DFT results

Within optB88-vdW, Ge2Sc2Te5 (P-3m1) (ordered P-3m1 structure with 0% unlike-atom pairs) (remark: doubtful: it includes the strain energy of another functional's geometry) is found to have a formation enthalpy of -0.64 eV/atom.
Within GGA-PBEsol, TiTa (Pmmn) is found to have an atomic volume of 17.3 A^3/atom.
Within HSE06, In3GaAl4O12 (R3) (at p = 20 GPa) is found to have a calculated minimum vertical band gap of 4.920 eV.
LiFeAl10O17 (R3m) was studied in r²SCAN, where its maximum local spin moment equals 4.090 Bohr magnetons.
cubic PbTiO3 (Pmmm prior to relaxation) was studied in MACE-MPA-0+D3(BJ) (machine-learned potential), where its atomic volume equals 12.3 A^3/atom. When PbTiO3 (P4mm) is measured, the volume is 12.66 Å³/atom (90 K, diffraction).
Sr2RuNbO6 (P4/mcc) was studied in GGA-PBEsol, where its net magnetic moment μ equals 0.06 μB/atom.
petedunnite (CaZnSi2O6) (C2/c) was studied in PBE0, where its calculated band gap Eg equals 6.92 eV.
ordered Ge0.5Si2.5N4 (Pm) (under biaxial strain of +1.5% in the (001) plane) was studied in GFN1-xTB (tight binding), where its harmonic mean of the directional hole effective masses equals 1.808 m₀, its E(ε) − E(0) equals 5.108 meV/atom and its half-trace of the in-plane stress tensor (compression negative) equals 4.660 GPa.
Within r²SCAN, TaAsCl (R3m) ([1-100]–[0001] shear strain: +3.6%) is found to have a density of states within about 0.2 eV of the Fermi energy of 0.473 states/eV per atom and a mean magnitude of the group velocity on the Fermi surface of 4.054 10⁵ m/s.
Within AM05, Hg2Mn2N (Cmmm) is found to have a net magnetic moment μ of 0.00 μB/atom.
Within PBE+D3(BJ), HfTaS3Se (P3m1) (-0.75% uniaxial strain along [1-100]) is found to have a ⟨ε⊥⟩ of 0.130 %.
ZnIn2S4 (Fd-3m) (uniaxially strained by -0.8% along [111]) was studied in LDA, where its calculated minimum vertical band gap equals 1.420 eV. In the lab, unstrained ZnIn2S4 (hexagonal, P63mc) shows an optical gap of 2.44 eV (powder, hydrothermal flower-like particles about 1 um across, approximate value, UV-vis diffuse reflectance).
AgP2 (P21/c) ([001]–[010] shear strain: +4.5%) was studied in PW91 (remark: without LO-TO splitting), where its maximum zone-center phonon frequency (no LO-TO splitting) equals 457 cm⁻¹.
Within GGA-PBEsol, a sheet of CdCl2 is found to have a valence band maximum below the vacuum level of 7.92 eV.
hexagonal CuS (uniaxially strained by +2.4% along [0001]) was studied in GGA-PBE, where its ⟨ε⊥⟩ equals -0.270 %.
Within rVV10, Al4TeSeS2 (P3m1) is found to have an atomic volume of 25.4 A^3/atom.
Within PET-OMat-S (machine-learned potential), YSb3Te6 (R3m) (remark: doubtful: it includes the strain energy of another functional's geometry) is found to have a formation enthalpy of -0.42 eV/atom.
Al2Ga2P3As (Pm) was studied in GGA-PBEsol, where its unit-cell edge length a equals 6.395 Å, its lattice parameter b equals 3.885 Å, its lattice constant c equals 6.724 Å, its crystallographic density Dx equals 3.591 g/cm^3, its average nearest-neighbor distance equals 2.372 Å and its β (conventional cell) equals 90.03 degrees.
Within HSE06@PBE, β-CdP2 (P43212) is found to have a calculated minimum vertical band gap of 2.313 eV. In the lab, it shows a band gap of 2.02 eV (single crystal, 293 K).
Within SevenNet-0 (machine-learned potential), AlAg (R-3m) is found to have a lowest ω_opt(Γ) (< 0 if imaginary) of 121.7 cm⁻¹.
TiWSi4 (Amm2) (-2.4% biaxial strain in the (001) plane) was studied in GGA-PBE, where its density of states within about 0.2 eV of the Fermi energy equals 0.610 states/eV per atom and its half-trace of the in-plane stress tensor (compression negative) equals -5.690 GPa.
MoRu4 (P-6m2) (under biaxial strain of -2% in the (0001) plane) was studied in GGA-PBEsol, where its unit-cell edge length a equals 2.656 Å, its lattice constant c equals 21.84 Å, its crystallographic density Dx equals 12.45 g/cm^3, its average nearest-neighbor distance equals 2.636 Å, its minimum first-shell distance around Ru equals 2.626 Å and its longest Ru bond length in the first coordination shell equals 2.728 Å.
Within HSEsol, Pb3ZrTi2O9 (P4mm) is found to have a calculated minimum vertical band gap of 3.301 eV.
GaSb (F-43m) (constrained to the InSb lattice) was studied in GGA-PBE (remark: doubtful), where its polycrystalline shear modulus in the Voigt-Reuss-Hill approximation equals 18.14 GPa, its Young's modulus (Voigt–Reuss–Hill average) equals 37.92 GPa, its elastic modulus C11 equals 35.99 GPa, its elastic modulus C12 equals 2.86 GPa, its elastic modulus C44 equals 19.27 GPa and its Poisson's ratio νH in the Hill approximation equals 0.045. In experiments on unstrained GaSb (phase not stated), the shear modulus is 34.2 GPa (isotropic average). In experiments on unstrained GaSb (sphalerite, F-43m), the Young's modulus is 76 GPa and the Poisson's ratio is 0.3.